Simulation summary

Crystal	Symmetry	Method	Remark	Energy of formation [eV/atom]	lab value
titanium rhodium antimonide (Ti5RhSb2)	I4/mcm	vdW-DF3-opt2	doubtful: it includes the strain energy of another functional's geometry	-0.53	-
MoSnSe4	Pmmn	DFT-HSE06	doubtful: it includes the strain energy of another functional's geometry	-0.24	-
UNi5	F-43m	DFT-PBEsol	-	-0.26	formation enthalpy = -237.2 kJ/mol (295 K, solution calorimetry in liquid aluminium)
Sc3InBi2O4	Amm2	MACE-MPA-0 (machine-learned potential)	-	-2.19	-
Mn2Bi3 intermetallic	R-3c	MACE-MPA-0 (machine-learned potential)	-	0.17	-
TiNbMnRu intermetallic	F-43m	DFT-r2SCAN	-	-0.36	-
Ca2Mg2SiGe	Imma	DFT (LDA)	doubtful: it includes the strain energy of another functional's geometry	-0.56	-
Pd12TeSeS2	Imm2	MACE-MPA-0 (machine-learned potential)	doubtful: it relaxed to a cell whose proportions differ from the given one's by over 8%	-0.16	-